Compound	Space group	Case	Functional	Remark	Result	lab value
AuAlSeS	Pma2	-	PET-OMat-S+D3(BJ) (machine-learned potential)	-	volume 23.2 Å3/atom	-
Zn5S3SeTe	R3m	-	GGA-PBEsol	-	lowest optical phonon frequency at Γ (imaginary shown as negative) 34.87 cm⁻¹; κl,avg (300 K) 9.081 W/m·K; lattice contribution to the thermal conductivity normal to the c axis at 300 K 10.49 W/m·K; mean κ_lat of the monoisotopic crystal at T = 300 K 9.424 W/m·K	-
MgRhZn	No. 6	-	PET-MAD-S 1.6 (machine-learned potential)	doubtful	formation energy -0.43 eV per atom	-
CdCu6Si	No. 187	-	HSE	doubtful: it includes the strain energy of another functional's geometry	formation energy 0.01 eV per atom	-
Ag2ZnSiSSe3	No. 8	-	r2SCAN+SOC	doubtful: it includes the strain energy of another functional's geometry	formation energy -0.47 eV per atom	-
NaN3	No. 140	-	DFT-LDA	-	elastic-constant Debye temperature TD 472.0 K	-
Ga5P2As3	R3m	-	optB88-vdW	doubtful: it includes the strain energy of another functional's geometry	formation energy -0.36 eV per atom	-
Nb3Te2	No. 139	+2% biaxial strain in the (001) plane	r2SCAN+D3(BJ)	-	lowest optical phonon frequency at Γ (imaginary shown as negative) 43.63 cm⁻¹	-
TaNbW2C2	No. 6	-	r²SCAN	-	lattice parameter along the a axis 4.774 angstrom; unit-cell edge length b 3.089 angstrom; lattice parameter c 5.346 angstrom; density 14.02 g/cc; mean nearest-neighbour distance 2.138 angstrom; conventional-cell β 90.12 degrees	-
InAlP2	P-4m2	-	r²SCAN	-	lowest optical phonon frequency at Γ (imaginary shown as negative) 63.81 cm⁻¹	-
InAl3P3As	No. 156	on the lattice of InAl3P3Sb	PET-OMat-S (machine-learned potential)	-	lowest optical phonon frequency at Γ (imaginary shown as negative) 59.14 cm⁻¹	-
Au2InScSe3S	No. 1	-	GGA-PBEsol	without LO-TO splitting	maximum zone-center phonon frequency (no LO-TO splitting) 343 cm⁻¹	-
chalcopyrite AgAlS2	-	-	PET-OMAD-S (machine-learned potential)	-	volume 20.7 Å3/atom	volume 20.80 Å³/atom (diffraction)
Fe6TlGe	P4/mmm	-	MACE-MPA-0 (machine-learned potential)	-	formation energy 0.19 eV per atom	-
PdSi2P3	No. 44	-	MACE-MPA-0 (machine-learned potential)	-	lowest optical phonon frequency at Γ (imaginary shown as negative) 78.40 cm⁻¹	-
Cd2Pb2SeTe3	No. 160	-	PBEsol0+SOC	-	volume 37.6 Å3/atom	-